{"formula": "AlIn2Sb2As", "sg": "P3m1", "xc": "MACE-MPA-0 (machine-learned potential)", "volume [Å³/atom]": 31.7}
{"formula": "CoRhV2Ge2", "sg": "Pmn21", "xc": "SevenNet-l3i5 (machine-learned potential)", "remark": "doubtful: it relaxed to a cell whose proportions differ from the given one's by over 8%", "volume [Å³/atom]": 13.7}
{"formula": "Mo2W3Si10", "sg": "Fmmm", "xc": "WC", "volume [Å³/atom]": 13.5}
{"formula": "B3 BeS", "xc": "DFT-PBE", "volume [Å³/atom]": 14.5}
{"formula": "InGaSe2", "sg": "P-3m1", "xc": "DFT (LDA)", "volume [Å³/atom]": 25.7}
{"formula": "GeO2", "sg": "P63/mmc", "xc": "rigid-ion Morse (force field)", "volume [Å³/atom]": 20.8, "experimental value": "GeO2 (P42/mnm): volume = 9.23 Å³/atom (diffraction)"}
{"formula": "Mo", "sg": "Im-3m", "xc": "DFT (r2SCAN)", "volume [Å³/atom]": 15.6, "experimental value": "volume = 15.57 Å³/atom (diffraction)"}
{"formula": "Ga2Al2P3Cl3", "sg": "C2", "xc": "PET-OMat-S (machine-learned potential)", "volume [Å³/atom]": 20.8}
{"formula": "Al2Ga2NSb3", "sg": "P-4m2", "xc": "PET-OMAD-S (machine-learned potential)", "volume [Å³/atom]": 23.4}
{"formula": "Co", "sg": "Fm-3m", "xc": "EAM (force field)", "volume [Å³/atom]": 11.2, "experimental value": "volume = 11.13 Å³/atom (291 K, diffraction)"}
{"formula": "rhombohedral NbNaO3", "sg": "R3c", "xc": "DFT (LDA)", "volume [Å³/atom]": 11.5, "experimental value": "volume = 11.93 Å³/atom (84 K, diffraction)"}
{"formula": "GeSn4SiN8", "sg": "Pm", "xc": "PET-OMAD-S (machine-learned potential)", "volume [Å³/atom]": 14.7}
{"formula": "In", "sg": "Fm-3m", "xc": "DFT-PBE", "volume [Å³/atom]": 27.1, "experimental value": "In (I4/mmm): volume = 25.49 Å³/atom (diffraction)"}
{"formula": "SnC", "sg": "P3m1", "xc": "DFT-PBE", "volume [Å³/atom]": 16.9}
{"formula": "Si2SnGe", "sg": "Pm", "xc": "PET-OMAD-S (machine-learned potential)", "volume [Å³/atom]": 23.9}
{"formula": "AuNb3", "sg": "Pm-3n", "xc": "r²SCAN+rVV10", "volume [Å³/atom]": 17.9, "experimental value": "volume = 17.66 Å³/atom (diffraction)"}
{"formula": "Zr2GeSiO8", "sg": "Pm", "xc": "vdW-DF2", "volume [Å³/atom]": 11.6}
{"formula": "ZnCd3S2Se2", "sg": "Cmm2", "xc": "DFT (LDA)", "volume [Å³/atom]": 24.1}
{"formula": "RuNbO4", "sg": "Cmmm", "xc": "DFT-PBEsol", "volume [Å³/atom]": 11.0}
{"formula": "HgZn3Cd6Se2Te8", "sg": "C2", "xc": "DFT-PBE", "remark": "doubtful: it relaxed to a cell whose proportions differ from the given one's by over 8%", "volume [Å³/atom]": 32.9}
{"formula": "AlIn4P4As", "sg": "Cm", "xc": "DFT (LDA)", "volume [Å³/atom]": 24.3}
{"formula": "VMnO4", "sg": "Cmmm", "xc": "SevenNet-l3i5 (machine-learned potential)", "volume [Å³/atom]": 10.0}
{"formula": "Be3MgO4", "sg": "Cm", "xc": "MACE-MPA-0 (machine-learned potential)", "volume [Å³/atom]": 8.4}
{"formula": "Hf4Sr2PbBaO12", "sg": "I4/mmm", "xc": "DFT-PBE", "volume [Å³/atom]": 14.5}